With PET-OMAD-S (machine-learned potential), we obtain for orthorhombic ReMoS2Te2 [Imm2, orthorhombic] a volume of 21.4 Å³ per atom.

Calculations on trigonal ordered In0.5Ga0.5Sb [P3m1, trigonal] (pressure: 3 GPa) with r²SCAN+D3(BJ) yield a volume of 29.6 Å³ per atom.

With DFT-LDA, we obtain for trigonal Al2Mo3Ti3C4 [P-3m1, trigonal] a volume of 11.9 Å³ per atom.

Calculations on In8P3As5 [Pm] (Pm order with 50% unlike pairs) with DFT (PBEsol) yield a volume of 27.0 Å³ per atom.

With r2SCAN meta-GGA, we obtain for tetragonal SnSi2Ge3 [I-4m2, tetragonal] ((001) biaxial strain, ε = +1.5%) a volume of 24.0 Å³ per atom.

With GFN1-xTB (tight binding), we obtain for monoclinic ordered Ge0.4Si0.6 [Cm, monoclinic] a volume of 22.9 Å³ per atom.

Calculations on anatase HfO2 [I4_1/amd, tetragonal] with DFT (PBE) yield a volume of 14.4 Å³ per atom. When HfO2 (P21/c) is measured, the volume is 11.53 Å³/atom (diffraction).

With PET-MAD-S 1.6 (machine-learned potential), we obtain for monoclinic In6P5As [Cm, monoclinic] a volume of 26.1 Å³ per atom.

Calculations on tetragonal NbZrO4 [P-4m2, tetragonal] ((001) biaxial strain, ε = -1.5%) with DFT (PBEsol) yield a volume of 10.4 Å³ per atom.

Calculations on monoclinic Sn2Cu3Ag3 [Pm, monoclinic] with PET-OMat-S (machine-learned potential) yield a volume of 17.1 Å³ per atom.

Calculations on linzhiite (FeSi2) with LAK yield a volume of 12.4 Å³ per atom. In experiments on FeSi2 (P4/mmm), the volume is 12.47 Å³/atom (diffraction).

Calculations on rutile SnO2 [P42/mnm] with PBE+D3 yield a volume of 12.8 Å³ per atom. Experimentally, it has a volume of 11.92 Å³/atom (diffraction).

With LAK, we obtain for trigonal ordered CdSe0.5Te0.5 [P3m1, trigonal] ((0001) biaxial strain, ε = +2.25%) a volume of 34.8 Å³ per atom.

Calculations on orthorhombic AgMo [Cmmm, orthorhombic] ((100) biaxial strain, ε = -2.4%) with PET-OMat-S (machine-learned potential) yield a volume of 16.3 Å³ per atom.

With AM05, we obtain for monoclinic BiBaO3 [C2/m, monoclinic] a volume of 17.0 Å³ per atom. As measured, it has a volume of 16.35 Å³/atom (diffraction).

Calculations on cubic WO3 ((110) biaxial strain, ε = -3%) with DFT-LDA yield a volume of 12.9 Å³ per atom. Experimentally, unstrained WO3 (P21/c) has a volume of 13.24 Å³/atom (diffraction).